Calculated properties

BaLaNO in R3m, +0.5% biaxial strain in the (10-10) plane | ωB97X | volume: 20.5 Å³/atom
triclinic ZnTiF₆ (zinc hexafluorotitanate) in P-1 | CHGNet 0.3.0 (machine-learned potential) | volume: 14.4 Å³/atom
orthorhombic B2 Ti1 Zr1 in Amm2 | SevenNet-l3i5 (machine-learned potential) | volume: 12.2 Å³/atom
trigonal Br6 In1 Rb1 Zn1 in P312 | DFT (r2SCAN) | volume: 35.1 Å³/atom
LaAg in Cmcm | hybrid DFT (HSE06) | volume: 29.3 Å³/atom; vs expt.: LaAg (Pm-3m): volume 26.58 Å³/atom (diffraction)
tetragonal Al2 Ti3 W1 in P4/mmm | MACE-MPA-0 (machine-learned potential) | volume: 16.3 Å³/atom
tetragonal Br1 Cs2 I1 K2 O1 in I4mm | r²SCAN+D3(BJ)-ATM | volume: 37.4 Å³/atom
rhombohedral Mg1 Pb3 S4 in R-3m | BEEF-vdW | volume: 25.2 Å³/atom
monoclinic S8 Sn1 Zr3 in C2/m | rVV10 | volume: 23.3 Å³/atom
rhombohedral Hg1 Pb4 S5 in R-3m | hybrid DFT (HSE06) | volume: 25.3 Å³/atom
Ta5NbS4 in Cmmm | r²SCAN+D3(BJ) | volume: 17.2 Å³/atom
trigonal In1 La1 Si2 in P-3m1 | PET-OMAD-S (machine-learned potential) | volume: 22.8 Å³/atom
VWMoSi6 in Fmm2 | DFT (r2SCAN) | volume: 13.1 Å³/atom
tetragonal B1 La1 Ru2 Si2 in P4/mmm | hybrid DFT (HSE06) | volume: 15.4 Å³/atom
rhombohedral C1 Ge6 Si1 in R3m, -0.5% axial strain in the [0001] direction | DFT (LDA) | volume: 18.8 Å³/atom
monoclinic Ga1 In3 S2 Se2 in Cm, under 3 GPa | HSE06+D3(BJ) | volume: 21.4 Å³/atom
rhombohedral tungsten disulphide, biaxial ε∥ = +1.5%, (0001) plane | DFT (LDA) | volume: 17.4 Å³/atom; vs expt.: unstrained WS2 (R3m): volume 17.74 Å³/atom (diffraction)
tetragonal Ta5 W1 in P4/mmm | DFT (LDA) | volume: 16.9 Å³/atom
SnC5Si2 in I-4 | GFN1-xTB (tight binding) | volume: 10.0 Å³/atom
PdRuF6 in R-3, +0.5% biaxial strain in the (0001) plane | DFT-PBEsol | volume: 12.9 Å³/atom
tetragonal Ir1 Ti5 in P4/mmm | PET-OMat-S (machine-learned potential) | volume: 16.5 Å³/atom
rhombohedral Hf1 Se6 Sn2 in R-3, under 2 GPa | r²SCAN+D3(BJ) | volume: 24.8 Å³/atom
rhombohedral Ga1 In3 Se4 in R3m | HSE06+D3(BJ) | volume: 26.9 Å³/atom
SnPbZn2SeTe3 in Pm | DFT (LDA) | volume: 29.2 Å³/atom
hexagonal Ge2 Os3 Sc3 Si1 in P-62m | DFT-PBEsol | volume: 15.4 Å³/atom
triclinic Ga2 O3 S3 Si2 in P1 | DFT-PBEsol | volume: 15.9 Å³/atom
Zr4PdHg in P4/mmm | SevenNet-l3i5 (machine-learned potential) | volume: 21.4 Å³/atom
orthorhombic As1 Au2 in Immm | DFT-PBEsol | volume: 19.3 Å³/atom
orthorhombic Al4 N1 P3 in Amm2, under 12 GPa | DFT (r2SCAN) | volume: 15.9 Å³/atom
orthorhombic Al2 Mn1 Nb1 in Imm2 | MACE-MPA-0 (machine-learned potential) | volume: 14.3 Å³/atom
half-Heusler TiCoSb in F-43m, -2% uniaxial strain along [110] | DFT (r2SCAN) | volume: 16.6 Å³/atom
trigonal Al1 Bi1 In2 P2 in P-3m1 | MS0 | volume: 22.1 Å³/atom